SmFe2Co2B (space group Cmm2) by PBE => lattice constant a 5.089 Å, lattice constant b 8.896 Å, lattice constant c 6.855 Å
tetragonal NaZnP (space group P4/nmm, tetragonal) by PBEsol => lattice constant a 4.005 Å, lattice constant c 6.859 Å, density 3.603 g/cm³, mean distance to the nearest neighbour 2.638 Å [measured: a = 4.066 Å]